| formula | symmetry | case | functional | remark | result | experiment |
|---|---|---|---|---|---|---|
| hexagonal Sr3BO3P | #194 | - | r2SCAN | - | volume 19 Å³/atom | volume 19.02 Å³/atom (diffraction) |
| orthorhombic PbTl2O4 | #62 | - | r2SCAN | - | volume 15 Å³/atom | - |
| monoclinic SnHgCu2TeS3 | #8 | - | r²SCAN+rVV10 | - | net magnetization 0.0 μB per atom | - |
| tetragonal BeHg4Se5 | #82 | - | r²SCAN+rVV10 | - | bulk elastic modulus 58 GPa | - |
| grattarolaite (Fe3O7P) | #160 | - | r²SCAN+U | - | net magnetization 0.0 μB per atom | - |
| DyICl2 | Cmcm | - | HSE06 | 4f levels left out | theoretical Eg^dir 3.57 eV; theoretical electronic band gap Eg with SOC included 3.20 eV | - |
| cubic GaSc3C | #221 | (210) facet | r2SCAN | - | surface energy per unit area 1.9 J m-2 | - |
| half-Heusler SnPtTi | - | gap: own, wavelength: 193, period: 100, width: 30, height: 150 | Meep, on r²SCAN | - | 193 nm extinction ratio as a wire-grid polarizer 16.8 dB; transmission of the wire grid at 193 nm 34 % | - |
| rhombohedral La2GeCl2 | #166 | - | r²SCAN+rVV10 | - | net magnetization 0.0 μB per atom | - |
| tetragonal In4Au3K | #123 | - | Eliashberg theory (on r²SCAN's linear response, with PBEsol's spin-orbit correction) | - | r2SCAN λ⟨ω²⟩ with spin-orbit correction where applied 45 meV²; logarithmic moment ω_log of the Eliashberg spectral function at the r2SCAN level, after any spin-orbit correction 6.5 meV | - |
| L12 Ir3Ti | #221 | - | r2SCAN | - | RMS Fermi velocity vF,rms 5.28 10⁵ m/s; a-axis plasma frequency 5.88 eV; unscreened plasma frequency along b 5.88 eV; c-axis plasma energy ħω_p 5.88 eV | - |
| monoclinic Ni3TlO6 | #12 | - | r2SCAN | - | net magnetization 0.0 μB per atom | - |
| BiAs | R3m | - | r²SCAN+D4 | - | shear modulus μ 25 GPa; Young's modulus 63 GPa | - |
| rhombohedral InGeO2 | #160 | - | linear response in r²SCAN | - | electron-phonon coupling strength 2.21 | - |
| monoclinic MoTeSe | #8 | - | r²SCAN+rVV10 | - | bulk elastic modulus 43 GPa | - |
| rhombohedral Sc2Th | #166 | - | r2SCAN | - | theoretical density 6.58 g/cm³; decomposition energy (negative if stable) 31 meV per atom; energy of cohesion 4.63 eV per atom; density of states at the Fermi level 1.34 per eV per atom | - |
| monoclinic Y2Te4O11 | #15 | - | r²SCANh | - | theoretical band gap 4.6 eV | - |
| Sc3Ti2N4 | C2/m | (31-2) surface | r2SCAN | - | surface energy per unit area 1.5 J m-2 | - |
| monoclinic Sr3Si2As4 | #15 | gap: HSE06, wavelength: 589, thickness: 500 | r²SCAN with independent particles and HSE06's gap, at long wavelengths | - | n(0) (IPA) 2.91; static birefringence Δn (IPA) 0.217 | - |
| orthorhombic PtSc2 | #62 | - | r2SCAN | - | volume 20 Å³/atom | volume 20.24 Å³/atom (diffraction) |
| trigonal BiLi3S3 | #162 | - | r2SCAN | without LO-TO splitting | maximum zone-center phonon frequency (no LO-TO splitting) 414 cm-1 | - |
| Heusler InHfPd2 | - | - | LDA | - | E_form -0.7 eV per atom | - |
| low-temperature GeS2 | #43 | - | r²SCAN+rVV10 | - | E_form -0.4 eV per atom | GeS2 (P21/c): formation enthalpy -125 kJ/mol (at 298 K, by fluorine bomb calorimetry) |
| cubic SnPtTe | #198 | - | r2SCAN | - | bulk elastic modulus 107 GPa | - |
| monoclinic ordered AgInTe0.5S1.5 | #5 | temperature: 300 | Boltzmann equation in the hybrid HSE06 | - | average lattice thermal conductivity at 300 K from the Boltzmann transport equation (HSE06) 1.24 W m-1 K-1; HSE06 Boltzmann-transport lattice thermal conductivity κl along the poorest-conducting direction at 300 K 1.08 W m-1 K-1; lattice thermal conductivity anisotropy ratio κ_max/κ_min at 300 K (BTE, HSE06) 1.29; average phonon broadening relative to mode frequency at 300 K from the BTE with the HSE06 hybrid functional 3.53 %; off-diagonal share of the lattice thermal conductivity at 300 K in an HSE06 BTE calculation 6.99 % | - |
| rhombohedral YLi3S3 | #148 | - | HSE06 | - | theoretical Eg^dir 4.32 eV | - |
| monoclinic MgTeO4 | #13 | - | strained cells' stresses (r²SCAN+rVV10) | - | longitudinal elastic modulus (AMSET input) 263 GPa | - |
| tetragonal ordered AgIn0.5Ga0.5S2 | #82 | temperature: 300 | PBEsol | - | largest principal value of the PBEsol BTE lattice thermal conductivity tensor at 300 K 1.15 W m-1 K-1; average κL at 300 K without isotope scattering (PBEsol, phonon BTE) 1.12 W m-1 K-1; relative contribution of four-phonon processes to the scattering of heat-carrying modes at 300 K, from the Boltzmann transport equation with the PBEsol functional 34.2 %; PBEsol BTE phonon MFP at 50% thermal conductivity accumulation at 300 K 24.8 nm; κL along a at 300 K (PBEsol, phonon BTE) 1.15 W m-1 K-1; κL along b at 300 K (BTE, PBEsol) 1.15 W m-1 K-1 | - |
| tetragonal Mo2Ba3O7 | #139 | - | r2SCAN | - | largest atomic magnetic moment 0.85 μ_B; volume magnetization μ0M 0.00 T | - |
| monoclinic ZnCu2SiTe2S2 | #5 | - | r²SCAN+rVV10 | - | shear modulus μ 32 GPa; Young's modulus 84 GPa | - |
| Y4Fe2InGe4 | C2/m | - | r²SCAN, with independent particles | - | imaginary refractive index k of the film at 365 nm 2.44; film n at 365 nm 2.74 | - |
| triclinic LaC | #2 | - | r2SCAN | - | theoretical density 4.96 g/cm³; decomposition energy (negative if stable) -10 meV per atom; energy of cohesion 6.06 eV per atom; density of states at the Fermi level 0.54 per eV per atom | - |